DFT results

| formula | symmetry | case | functional | result | observed |
|---|---|---|---|---|---|
| AlCuS2 | #194 | - | PBEsol+D3(BJ) | static dielectric constant κ 9.9 | AlCuS2 (I-42d): static permittivity 7 |
| BaCl2O4Sb2Sr | #38 | - | evGW0@r2SCAN | calculated bandgap energy 4.88 eV | - |
| AlAs3Ga2 | #156 | under 2 GPa pressure | HSE12s | calculated bandgap energy 1.98 eV | - |
| Ag2CdSe3SiTe | #8 | biaxial ε_∥ = +3%, (100) plane | MS2 | calculated direct band gap 0.633 eV | - |
| ordered Ga0.2Al0.8N | #82 | - | optPBE-vdW | m_h* (harmonic average over directions) 0.631 mₑ | - |
| Al6P2AsSb3 | P3m1 | - | r2SCAN+D3(BJ) | softest optical mode frequency at q = 0 (negative if unstable) 37.78 cm^-1 | - |
| Cd3Se4Sn | #121 | - | r2SCAN0 | atomic volume 30.7 Å³ per atom | - |
| Zr4S3SeTe4 | P3m1 | - | rVV10 | C33 37.96 GPa; C44 6.68 GPa; ν (Hill average) 0.288 | - |